First-principles data

DFT-PBEsol run on Ga3PAs2 (Imm2), +2.25% shear strain between [010] and [100] finished: total energy per atom referenced to zero strain = 1.108 meV/atom, shear stress τ = 0.730 GPa
PET-MAD-S 1.6 (machine-learned potential) run on trigonal Cd5HgSe2Te4 (P3m1) finished: bulk modulus B0 = 40 GPa
HSE06@PBE run on Sr2PbSnO6 (C2/m) finished: calculated band gap Eg = 1.84 eV
CHGNet 0.3.0 (machine-learned potential) run on delta-NW, (11-20) in-plane biaxial strain of -0.5% (remark: without LO-TO splitting) finished: highest optical phonon frequency at Γ = 305 1/cm
DFT-PBEsol run on fluorite-type CoSi2 (Fm-3m) finished: atomic volume = 12.6 Å³ per atom; vs observed: volume 12.87 Å³/atom (diffraction)
PET-OMat-S (machine-learned potential) run on hexagonal GePt6Si2 (P-62m), (0001) in-plane biaxial strain of -1% finished: atomic volume = 15.2 Å³ per atom
vdW-DF-cx run on hexagonal BN (P-6m2), P = 8 GPa finished: calculated band gap Eg = 4.02 eV; vs observed: BN (P-6m2) at ambient pressure: optical gap 6.04 eV (deep-UV cryogenic micro-photoluminescence of the exciton)
DFT-r2SCAN run on tetragonal ordered Zn0.5Cd0.5Te (P-4m2), P = 1.5 GPa finished: lattice parameter a = 4.412 Å, c = 6.328 Å, crystal density = 5.836 g/cc, average nearest-neighbor distance = 2.679 Å, shortest center-to-vertex distance in the Cd coordination polyhedron = 2.793 Å, distance from cadmium to the furthest atom in its first coordination sphere = 2.793 Å
DFT-PBEsol run on cubic CaCl2 (Fm-3m), (001) in-plane biaxial strain of +1% finished: crystal density = 2.495 g/cc, average nearest-neighbor distance = 2.884 Å, shortest center-to-vertex distance in the Cl coordination polyhedron = 2.884 Å, distance from chlorine to the furthest atom in its first coordination sphere = 2.884 Å, strain perpendicular to the (001) plane = -0.357 %; vs observed: unstrained CaCl2 (hydrophilite, Pnnm): density 2.15 g/cm³
DFT-PBE run on ScIn2GaO6 (R3), -1% biaxial strain in the (0001) plane finished: total energy per atom referenced to zero strain = 2.698 meV/atom, average in-plane stress (tensile positive) = -3.355 GPa
DFT-PBE run on face-centered cubic Pd finished: crystal density = 11.55 g/cc, average nearest-neighbor distance = 2.787 Å, lattice parameter a = 3.941 Å, average nearest-neighbor distance at the 12-coordinate Pd site = 2.787 Å; vs observed: density 12.02 g/cm³ (wrought metal), a = 3.89 Å (fcc, 298 K)
MACE-MPA-0+D3(BJ) (machine-learned potential) run on trigonal PtS2 (P-3m1), +3% [1-100] uniaxial strain (remark: doubtful: it relaxed to a cell whose proportions differ from the given one's by over 8%) finished: wavenumber of the lowest-lying optical phonon at the Brillouin zone centre (negative if imaginary) = 269.2 1/cm
DFT-PBE run on rhombohedral ordered Sn3P0.5As1.5 (R-3m) finished: atomic volume = 30.9 Å³ per atom
EAM (force field) run on tetragonal CoNi6Pd (P4/mmm) finished: bulk modulus B0 = 171 GPa
DFT (LDA) run on SnSSe (Cm), +2% biaxial strain in the (001) plane finished: electron effective mass m* = 0.36 m₀
r²SCAN+D3(BJ)-ATM run on monoclinic ordered Si0.5Ge2.5N4 (Pm), +0.75% [001] uniaxial strain finished: total energy per atom referenced to zero strain = 0.506 meV/atom, applied uniaxial stress (σ > 0 for tension) = 1.820 GPa